1. KZnAs (P63/mmc): HSEsol computed smallest direct band-gap energy E_g,dir 1.14 eV, mass per unit volume 3.85 g/cm³, energy relative to competing phases -88 meV atom⁻¹
2. Sr2NiH5 (Pmn21): HSE06 computed smallest direct band-gap energy E_g,dir 1.94 eV, mass per unit volume 3.84 g/cm³
3. RbBi2ClF6 (P-3m1): HSE06 computed smallest direct band-gap energy E_g,dir 5.74 eV, mass per unit volume 6.22 g/cm³, energy relative to competing phases 45 meV atom⁻¹
4. YZn3P3 (R3m): HSE06 computed smallest direct band-gap energy E_g,dir 1.99 eV
5. LiScTi3O8 (R3m): HSE06 computed smallest direct band-gap energy E_g,dir 3.83 eV
6. Ag2TeS3 (Cc): HSE06 computed smallest direct band-gap energy E_g,dir 2.27 eV
7. Li7Si2O6(AsO4) (C2): HSE06 computed smallest direct band-gap energy E_g,dir 6.88 eV
8. Na2ThF6 (P321): r²SCAN0 computed smallest direct band-gap energy E_g,dir 10.53 eV, mass per unit volume 5.62 g/cm³, energy relative to competing phases -31 meV atom⁻¹
9. NiV2O6 (P21/c): r²SCAN computed smallest direct band-gap energy E_g,dir 1.29 eV
10. tetragonal YNbO4 (I41/a): GGA-PBE computed smallest direct band-gap energy E_g,dir 4.01 eV; vs measured: YNbO4 (monoclinic fergusonite, C2/c): band gap 4.55 eV (powder, UV-vis diffuse reflectance)
11. CaMn2O4 (I41/a): r²SCAN+U+rVV10 computed smallest direct band-gap energy E_g,dir 2.82 eV
12. KCuCl3 (C2/m): HSE06 computed smallest direct band-gap energy E_g,dir 2.61 eV, mass per unit volume 2.35 g/cm³; vs measured: KCuCl3 (monoclinic, P21/c): density 2.86 g/cm³
13. SrCd2I6 (P-31m): HSE06 computed smallest direct band-gap energy E_g,dir 3.33 eV
14. PdCrCl6 (P2/c): r²SCAN+U computed smallest direct band-gap energy E_g,dir 0.75 eV
15. TmBi2O4Cl (P4/mmm): HSE06 (remark: 4f levels left out) computed smallest direct band-gap energy E_g,dir 2.77 eV
16. MnGeF8 (C2/c): r²SCAN+U computed smallest direct band-gap energy E_g,dir 2.94 eV